crystal & symmetry & system & functional & cell volume per atom [A^3/atom] & experiment \\
\hline
ZrPtSi & Pnma & +3.6% uniaxial strain along [100] & optPBE-vdW & 17 & unstrained ZrPtSi (Pnma): volume 16.17 Å³/atom (295 K, diffraction) \\
Co2Fe4Ni3 & C2/m & - & EAM (force field) & 11 & - \\
Zr$_{2}$AuIn$_{3}$ & R-3m & - & SOGGA11 & 22 & - \\
ordered Sn$_{0.5}$Si$_{0.125}$Ge$_{0.375}$ & R3m & uniaxial strain ε = -0.75% along [0001] & r²SCAN & 28 & - \\
ordered Si$_{0.125}$Ge$_{0.875}$ & P-4m2 & - & r²SCAN & 22 & - \\
C$_{12}$H$_{12}$Br$_{12}$ & P-1 & - & r2SCAN+rVV10 & 16 & - \\
YRh$_{2}$P$_{2}$ & P4/nmm & uniaxial strain ε = +2% along [001] & GGA-PBEsol & 16 & - \\
K$_{3}$Na$_{2}$AuO$_{2}$Te & P-4m2 & -2% (001) biaxial strain & r2SCAN+D4 & 26 & - \\
ZrPt2S2Se4 & P-3m1 & - & rev-vdW-DF2 & 22 & - \\
LuRh$_{2}$Ni & P4/mmm & - & r²SCAN & 15 & - \\
Pd$_{3}$Si$_{4}$ & R-3m & -1.2% (0001) biaxial strain & GGA-PBEsol & 15 & - \\
Zr$_{2}$OsSi$_{2}$ & C2/m & - & r2SCAN+rVV10 & 17 & - \\